HSE06 hybrid DFT gives Sc<sub>2</sub>SbSe (Pnma, No. 62) a density of states within about 0.4 eV of the Fermi level of 0.379 states/eV per atom.
TPSSh predicts that Cu4Zn2Si2S6TeSe (Pm) has a calculated band gap of 1.38 eV.
Measurements on Al2Te5 (C2/m) find a = 13.593, b = 4.153, c = 9.839 Å (cell quoted from ICSD 78941, on the paper's own axes). r2SCAN+D3(BJ) gives Al2Te5 (C2/m) a lattice constant a of 13.72 Å, a lattice constant b of 4.162 Å and a lattice constant c of 9.957 Å.
r2SCAN+SOC gives Mo substituting for Pt in orthorhombic PtSi (Pnma) (1 in 16) a density of states within about 0.4 eV of the Fermi level of 0.243 states/eV per atom.
PET-OMAD-S (machine-learned potential) gives Zn<sub>2</sub>HgCdTe<sub>4</sub> (P-4m2, No. 115) a bulk modulus of 44 GPa.
r2SCAN+rVV10 predicts that a neutral Mn-on-Co antisite (Mn<sub>Co</sub>) in CoMnV<sub>6</sub> (P4/mmm, No. 123) (32-atom host supercell, chemical potentials taken from the elemental phases) has a formation energy of -0.06 eV.
DFT-LDA gives Pb incorporated on the In sublattice (Pb<sub>In</sub>) in NiInF<sub>6</sub> (R-3, No. 148) (on 1 of 4 sublattice sites) a net spin moment of the cell of 4.999 μB and a largest spin moment on one atom of 1.016 μB.
r2SCAN+D3(BJ)-ATM predicts that Ba<sub>2</sub>SrNSb (P4/mmm, No. 123) has a volume of 31.3 Å³ per atom.
r2SCAN meta-GGA predicts that Sc4Au2AgGa (R-3m) has a density of states within about 0.4 eV of the Fermi level of 0.730 states/eV per atom.
HSE06 hybrid DFT predicts that a neutral Sb-site vacancy (V<sub>Sb</sub>) in SnLa<sub>6</sub>Sb (P4/mmm, No. 123) (32 atoms/cell) has a density of states within about 0.4 eV of the Fermi level of 1.025 states/eV per atom.
DFT (PBEsol) predicts that Hf2WIrO8 (Cmm2) has an elastic Debye temperature of 446.5 K.
DFT (PBEsol) predicts that the (001) CrGe<sub>2</sub> surface (Pnma, No. 62) (8.2 Å thick film) has a net magnetic moment of 0.45 μB per atom.
MS-PBEl predicts that PtGeS<sub>2</sub>Se (C2/m, No. 12) (remark: doubtful: it includes the strain energy of another functional's geometry) has a formation energy of -0.29 eV per atom.
evGW0@r2SCAN predicts that CsRbCd2Sb2 (P-3m1, trigonal) has a calculated widest gap near the Fermi level of 0.727 eV and a calculated gap between filled and empty levels of 0.727 eV.
DFT (PBEsol) predicts that Au incorporated on the Pt sublattice (Au<sub>Pt</sub>) in ZnPtRhHf (I-4m2, No. 119) (on 1 of 8 sublattice sites) has a density of states within about 0.4 eV of the Fermi level of 0.317 states/eV per atom.
r2SCAN meta-GGA predicts that O incorporated on the S sublattice (O<sub>S</sub>) in HfCuNS (R-3m, No. 166) (on 1 of 8 sublattice sites) has a calculated widest gap near the Fermi level of 0.990 eV and a calculated gap between filled and empty levels of 0.990 eV.
DFT (PBEsol) predicts that CdCaPH (P6<sub>3</sub>mc, No. 186) has a hole mass (harmonic mean over directions) of 0.573 m_e, a shear modulus (Hill average) of 37.75 GPa, a Young's modulus (Hill average) of 92.56 GPa, an elastic constant C11 of 116.0 GPa and an elastic constant C12 of 36.78 GPa.
mBEEF gives Ga<sub>2</sub>Cd<sub>3</sub>GeO<sub>8</sub> (Cm, No. 8) a calculated widest gap near the Fermi level of 1.094 eV and a calculated gap between filled and empty levels of 1.094 eV.
r2SCAN meta-GGA predicts that Cu<sub>3</sub>Fr<sub>3</sub>As<sub>2</sub> (R-3m, No. 166) has a lattice constant a of 6.472 Å and a lattice constant c of 21.26 Å.
DFT (PBEsol) gives Ir3Zn (P-6m2) (remark: without LO-TO splitting) a highest zone-center phonon frequency of 241 cm⁻¹.
r2SCAN meta-GGA gives the (001) Pb<sub>2</sub>HgBr<sub>4</sub> surface (C2/m, No. 12) (7.2 Å thick film) a calculated band gap of 1.99 eV.
DFT (PBEsol) predicts that the (110) Ni<sub>4</sub>Rh surface (I4/mmm, No. 139) (5.4 Å thick film) has a work function of 5.02 eV.
SCAN gives the (010) Ge<sub>5</sub>Si surface (P2<sub>1</sub>/m, No. 11) (H-passivated thin film, t = 8.0 Å) an ionization potential of 4.63 eV.
r2SCAN+rVV10 predicts that the (110) Ni<sub>4</sub>Co surface (I4/m, No. 87) (11.6 Å thick film) has a work function of 4.42 eV.
DFT (PBEsol) predicts that a neutral Si-site vacancy (V<sub>Si</sub>) in CoBaSi (P4/nmm, No. 129) (24 atoms/cell) (remark: doubtful) has a net spin moment of the cell of 0.000 μB.
r2SCAN+D3(BJ) gives Ge incorporated on the Ga sublattice (Ge<sub>Ga</sub>) in GaZn<sub>3</sub>Sr (I4mm, No. 107) (on 1 of 5 sublattice sites) a substitution energy of -0.32 eV.
vdW-DF3-opt2 gives SbH<sub>4</sub>I (P4/nmm, No. 129) a hole mass (harmonic mean over directions) of 0.717 m_e and a highest zone-centre vibration of the computed cell of 1883 cm⁻¹.
DD-r2SCANH gives Sb substituting for S (site 1 of 2) in Zn2STe (R3m) (1 in 8) (remark: doubtful) a net spin moment of the cell of 0.000 μB and a largest spin moment on one atom of 0.000 μB.
r2SCAN meta-GGA gives As incorporated on the N sublattice (As<sub>N</sub>) (site 2 of 4) in W<sub>4</sub>NbCN<sub>4</sub> (P3m1, No. 156) (on 1 of 16 sublattice sites) a lattice constant a of 2.921 Å, a lattice constant c of 14.60 Å, a mean distance from the doped site to its 6 nearest neighbours of 2.428 Å and a change in volume per atom of 3.901 %.
HSE06 hybrid DFT gives the (110) surface of Sc3MnNi2 (P4/mmm) (8.8 Å film) a work function of 3.50 eV.
BLYP gives F incorporated on the O sublattice (F<sub>O</sub>) in ilmenite cadmium metastannate (R-3, No. 148) (on 1 of 24 sublattice sites) (remark: doubtful: it includes the strain energy of another functional's geometry) a substitution energy of -1.17 eV.
WC predicts that Hf<sub>6</sub>CN (P312, No. 149) has a density of states within about 0.4 eV of the Fermi level of 0.704 states/eV per atom.